Simulation summary

BiS$_{3}$Sb$_{3}$Te$_{3}$ in Pm, 2D form, 1 ML by mTASK → calculated lowest direct bandgap 1.709 eV
CuPt-ordered In2PAs in R3m, (11-20) surface, 8.5 Å film by DFT-PBEsol → calculated lowest direct bandgap 1.061 eV
pyroxene-type BiGaO$_{3}$ (001), 14.9 Å thick layer by HISS → calculated lowest direct bandgap 3.548 eV
FrCdP in P4/nmm, (100) surface, 6.7 Å film by mBEEF → calculated lowest direct bandgap 0.721 eV
AsNaS$_{2}$ in C2/c by DFT-PBEsol → calculated lowest direct bandgap 1.154 eV; vs measured: AsNaS2 (P21/c): band gap = 2.23 eV
Mg2Cd2Se3Te in R3m, (11-20) surface, 8.7 Å film by DFT-PBEsol → calculated lowest direct bandgap 1.763 eV
SrBi2O4 in R-3m, sheet, 1 layer by r2SCAN+D3(BJ) → calculated lowest direct bandgap 3.636 eV
HgK$_{2}$Te$_{2}$ (010) in C2/m, 3.5 Å thick layer by HISS → calculated lowest direct bandgap 2.895 eV
InAlBi2 in I-42d, (110) surface, 7.0 Å film by sX-LDA → calculated lowest direct bandgap 0.498 eV
AlGeTe3 in P-31m by DFT-r2SCAN → calculated lowest direct bandgap 1.559 eV
BrO$_{2}$SrTl (010) in P2$_{1}$/m, 4.4 Å thick layer by DFT-HSE06 → calculated lowest direct bandgap 3.963 eV
AgCaLaTe$_{3}$ (001) in P2$_{1}$/m, 9.5 Å thick layer by DFT-HSE06 → calculated lowest direct bandgap 1.523 eV